Crystal; Symmetry; Theory; r2SCAN band gap without spin-orbit coupling [eV]; measured
MgTc2O8; P-3m1; r2SCAN meta-GGA; 3.63; -
Ba3Lu4O9; R3, rhombohedral; r2SCAN meta-GGA; 3.95; band gap 5.64 eV (powder, diffuse reflectance)
Li2SiSeS2; Cmc21, orthorhombic; r2SCAN meta-GGA; 3.35; -
Ba4Te3Se; Pmmm; r2SCAN meta-GGA; 1.98; -
Na3Sc2RhO6; C2/m; r2SCAN meta-GGA; 2.42; -
wurtzite CdS; -; r2SCAN meta-GGA; 1.67; band gap 2.41 eV (wurtzite, direct)
YAgSeS; P21; r2SCAN meta-GGA; 1.43; -
CdTaO3F; P21/m, monoclinic; r2SCAN meta-GGA; 4.35; -